First-principles data

Crystal & Space group & System & Functional & Remark & Result & experiment \\
\hline
Na$_2$O$_3$Si & Cmc2$_1$, no. 36 & - & GGA-PBEsol & - & atomic volume 12.9 A^3/atom & volume = 12.58 Å³/atom (diffraction) \\
magnesite (MgCO3) & R-3c & - & PBE0 & - & c$_{33}$ 154 GPa; c$_{44}$ 55.4 GPa; c$_{66}$ 91.9 GPa & C33 = 156 GPa (ultrasonic), C44 = 54.8 GPa (magnesite), C66 = 93 GPa (Brillouin scattering) \\
Fe$_3$P & I$\bar{4}$, no. 82 & - & revPBE+D3 & - & orientation-averaged shear modulus G 91.9 GPa; isotropic Young's modulus 241 GPa; isotropic Poisson's ratio 0.310; c$_{11}$ 294 GPa; c$_{12}$ 183 GPa; c$_{13}$ 148 GPa & - \\
pyrochlore O$_7$Ti$_2$Yb$_2$ & - & - & DFT-LDA & - & a-axis length 9.896 angstrom & a = 10.003 Å (cubic pyrochlore, 15 K, neutron powder diffraction) \\
FeSi-type OsSi & - & - & PBE+D3 & - & E$_{form}$ -0.43 eV/atom & formation enthalpy = -65.2 kJ/mol (298 K) \\
D03 Fe3Ga & Fm-3m & - & r2SCAN+D3 & - & local spin moment on Fe 2.68 Bohr magnetons & ordered moment = 1.5 μB (for Fe, 298 K, site A) \\
celestite (O$_4$SSr) & - & - & BLYP & - & a-axis length 8.528 angstrom; lattice parameter b 5.561 angstrom; unit-cell parameter c 7.033 angstrom & a = 8.377, b = 5.35, c = 6.873 Å (diffraction, on the paper's own axes) \\
O$_6$RbTe$_2$Y & Pnma, no. 62 & - & r2SCAN meta-GGA & - & a-axis length 13.821 angstrom; lattice parameter b 6.062 angstrom; unit-cell parameter c 8.679 angstrom & a = 13.728, b = 6.041, c = 8.632 Å (298 K, diffraction, on the paper's own axes) \\
Si$_2$Th & P6/mmm, no. 191 & - & AM05 & - & a-axis length 4.086 angstrom; unit-cell parameter c 4.110 angstrom & a = 4.136, c = 4.126 Å (AlB2 type, low-temperature form) \\
B$_5$BaKO$_9$ & P2$_1$/c, no. 14 & - & r2SCAN+rVV10 & - & atomic volume 12.1 A^3/atom & volume = 12.29 Å³/atom (296 K, diffraction) \\
hexagonal Na$_3$Sb & - & - & r2SCANh & - & calculated E$_g$ (direct) 1.34 eV & band gap = 1.1 eV (α) \\
CaO$_5$Te$_2$ & P2$_1$/c, no. 14 & - & BLYP & - & high-frequency dielectric constant 3.43 & - \\
cubic NV & - & - & r2SCAN meta-GGA & in its own antiferromagnetic order & net magnetization 0.00 μB/atom & - \\
antifluorite Rb$_2$S & - & - & GGA-PBE & - & E$_{form}$ -1.02 eV/atom & formation enthalpy = -83.2 kcal/mol (298 K) \\
ClOTi & Pmmn, no. 59 & - & GGA-PBEsol & - & atomic volume 16.9 A^3/atom & volume = 17.14 Å³/atom (diffraction) \\
CSnTi$_2$ MAX phase & P6$_3$/mmc, no. 194 & - & rVV10 & - & c$_{33}$ 254 GPa; c$_{44}$ 91.7 GPa; c$_{66}$ 86.0 GPa & - \\
C15 LaRh$_2$ & - & - & vdW-DF2 & - & atomic volume 20.9 A^3/atom & volume = 18.63 Å³/atom (diffraction) \\
BN & F-43m & - & RPBE & - & E$_{form}$ -1.01 eV/atom & formation enthalpy = -266.9 kJ/mol, or -1.383 eV/atom (powder, 298.15 K, fluorine bomb calorimetry) \\
monoclinic ClKO$_3$ & P2$_1$/m, no. 11 & - & GGA-PBE & - & calculated E$_g$ (direct) 5.46 eV & band gap = 8.0 eV (reflection and photoemission yield spectra) \\
calcite-type BFeO$_3$ & - & - & optB88-vdW & - & E$_{form}$ -2.01 eV/atom & - \\
FeB-type HfSi & - & - & SCAN & - & atomic volume 16.7 A^3/atom & volume = 16.97 Å³/atom (diffraction) \\
CeB4 & P4/mbm & - & BLYP & - & net magnetization 0.00 μB/atom & - \\
huntite-type B$_4$Fe$_3$GdO$_{12}$ & - & - & PBE0 & - & calculated band-gap energy 4.55 eV & - \\
zinc blende GaN & - & - & r2SCAN-L & - & E$_{form}$ -0.56 eV/atom & GaN (P63mc): formation enthalpy = -100 kJ/mol \\
GaPd$_2$ & Pnma, no. 62 & - & LAK & - & atomic volume 15.7 A^3/atom & volume = 14.54 Å³/atom (diffraction) \\
Ba3Sr2Ti5O15 & C2/m & - & HSEsol & of the electrons alone, at long wavelengths & index of refraction 2.31; birefringence 0.00286 & Ba0.6Sr0.4TiO3 (alloy, Pm-3m): refractive index = 2.2 (film, at 790 nm) \\
Ca(OH)2 & P-3m1 & - & r2SCANh & - & bulk elastic modulus 37 GPa & bulk modulus = 32.4 GPa (trigonal portlandite (brucite group), single crystal, Brillouin spectroscopy) \\
perovskite F$_3$MnNa & - & - & r2SCAN meta-GGA & - & c$_{44}$ 22.1 GPa; c$_{66}$ 28.2 GPa & - \\
orthopyroxene GeMnO$_3$ & - & - & revPBE+D3 & D3 may have made this false & local spin moment on Mn 4.05 Bohr magnetons & ordered moment = 4.04 μB (orthopyroxene (enstatite type), for Mn, 4.2 K, second Mn sublattice, neutron diffraction) \\
chalcopyrite CuInTe$_2$ & - & - & MS2 & - & bulk elastic modulus 51 GPa & bulk modulus = 36 GPa (chalcopyrite) \\
vacancy-ordered double perovskite Br$_6$Rb$_2$Te & Fm$\bar{3}$m, no. 225 & using the r2SCAN-rVV10 relaxed structure & DD-RSH-CAM with spin-orbit coupling & - & calculated E$_g$ (direct) 3.53 eV & - \\
scheelite-type MoO$_4$Sr & I4$_1$/a, no. 88 & - & PET-OMATPES (a learned potential that was trained on r2SCAN), at its own relaxed structure and not DFT's & - & atomic volume 14.6 A^3/atom & volume = 14.59 Å³/atom (diffraction) \\